At the PET-OMat-S (machine-learned potential) level, Zn3Au (Pm-3m, no. 221) (on the lattice of AuNi3) (remark: without LO-TO splitting) shows a highest-frequency Γ mode without LO–TO splitting of 267 cm-1. At the TPSS level, AgNiCo (I4mm, no. 107) shows a net magnetic moment μ of 0.79 Bohr magnetons per atom. At the HSE06 level, Bi2Fe (Pnnm, no. 58) (remark: doubtful: the cell isn't fully relaxed) shows a ΔE_f of 0.21 eV/atom. At the LDA level, SnPbIn2KRb (Imm2, no. 44) (remark: doubtful: it includes the strain energy of another functional's geometry) shows a ΔE_f of -0.24 eV/atom. At the r2SCAN level, 2H delafossite AlAgO2 (+2% uniaxial strain along [0001]) shows a cell length a of 2.872 Å, a c-axis lattice parameter of 12.51 Å, a volumetric mass density of 6.205 g/cm³, an avg. NN distance r_NN of 1.980 Å, a shortest Al–X distance (X in the first shell) of 1.922 Å and a d_max from Al to its first coordination shell of 1.922 Å. Experiment gives unstrained AlAgO2 (P63/mmc) a = 2.896, c = 12.219 Å (structure determination). According to SevenNet-l3i5 (machine-learned potential), AgLi3Cl4 (R3m, no. 160) (+2% biaxial strain in the (0001) plane, other dimensions held) has a strain energy of 2.700 meV per atom and an average in-plane stress (σ_xx + σ_yy)/2 (tensile > 0) of 0.929 GPa. According to mBJ, CaSnTi2O6 (Amm2) has an electron effective mass of 1.61 mₑ. At the r2SCAN level, cubic BAs (at 12 GPa) shows a low-frequency dielectric constant of 9.2.